| Formula | Space group | Case | lab value | Theory | Remark | Volume [Å³ per atom] |
|---|---|---|---|---|---|---|
| AgIn | P4mm | started as P4mm | - | PET-OMAD-S (machine-learned potential) | - | 20.1 |
| Cu₂IrNi | C2/m | - | - | PET-OMat-S (machine-learned potential) | - | 12.3 |
| GaGeMg₄Pt₂ | P6̄m2 | - | - | DFT (PBEsol) | - | 17.6 |
| Nb4Cu3 | P6/mmm | - | - | PET-MAD-S 1.6 (machine-learned potential) | - | 15.3 |
| MnB2 | R-3m | - | MnB2 (P6/mmm): volume = 7.92 Å³/atom (diffraction) | r2SCAN meta-GGA | - | 7.5 |
| Rb2SnCl4I2 | I4/mmm | - | - | r2SCAN meta-GGA | - | 34.7 |
| Pb₂SSe | R3m | - | - | rVV10 | - | 29.6 |
| BaO₅PbZr | C2/c | +0.5% biaxial strain in the (100) plane | - | DFT (PBEsol) | - | 16.6 |
| Pb₅Se₅Te | C2/m | - | - | r2SCAN meta-GGA | - | 31.3 |
| FrKScAgCl6 | F-43m | - | - | r2SCAN meta-GGA | - | 28.3 |
| Al₃Cr₄Hf | P4/mmm | - | - | PET-OMat-S (machine-learned potential) | - | 14.9 |
| IrIn6O12 | R-3 | +0.5% uniaxial strain along [0001] | - | N12 | - | 12.2 |
| CuGaPd₄ | C2/m | - | - | PET-OMAD-S (machine-learned potential) | - | 13.8 |
| CoNi₉Pd₂ | P4/mmm | - | - | EAM (force field) | - | 11.7 |
| AlIn₃Sb₄ | R3̄m | - | - | DFT (PBEsol) | - | 26.4 |
| C₁₀H₁₀Br₆IN₂P | C2/m | at 2 GPa | - | rVV10 | - | 14.3 |
| CaGa₆Ni | P4/mmm | - | - | DFT (PBEsol) | - | 17.4 |
| Cu₃Ni₇ | C2/m | - | - | BEEF-vdW | - | 11.4 |
| lithium hexafluoromolybdate(IV) | P312 | -1.5% biaxial strain in the (0001) plane | unstrained Li2MoF6 (P42/mnm): volume = 11.21 Å³/atom (diffraction) | DFT (PBEsol) | - | 11.0 |
| AlCaPt₂Sn | P4/nmm | -1% uniaxial strain along [110] | - | DFT (PBEsol) | - | 19.9 |
| HgMg₄O₅ | I4/mmm | - | - | r2SCAN meta-GGA | - | 10.8 |
| AlPtTi | P6₃/mmc | - | - | DFT-LDA | - | 14.7 |
| SbSiTe₂Ti₂ | P4̄m2 | - | - | r²SCAN+D3(BJ) | - | 20.2 |
| Al₇As₃P₂Sb₂ | R3m | - | - | PET-OMat-S (machine-learned potential) | - | 24.5 |
| BaCoCu₂ | R3̄m | - | - | HISS | doubtful: the cell isn't fully relaxed | 22.7 |
| tetrabromomethane | C2/c | at 8 GPa | - | HSE06+D3 | - | 21.5 |
| C₄F₆ | R3̄m | +1% biaxial strain in the (0001) plane | - | rVV10 | - | 13.6 |
| GeMg₃O | Pm3̄m | - | - | r2SCAN meta-GGA | - | 14.8 |
| Ta2Ru4CoNi | P4/mmm | - | - | SevenNet-0 (machine-learned potential) | - | 14.1 |
| epsilon-bismuth sesquioxide | Pccn | +2% uniaxial strain along [100] | unstrained Bi2O3 (Pccn): volume = 17.62 Å³/atom (293 K, diffraction) | r2SCAN meta-GGA | - | 18.3 |
| Hf2Ta2S5Se3 | P3m1 | at 6 GPa | - | r²SCAN+D3(BJ) | - | 19.5 |
| HfTiZr2O2 | P1 | - | - | DFT (PBEsol) | - | 14.6 |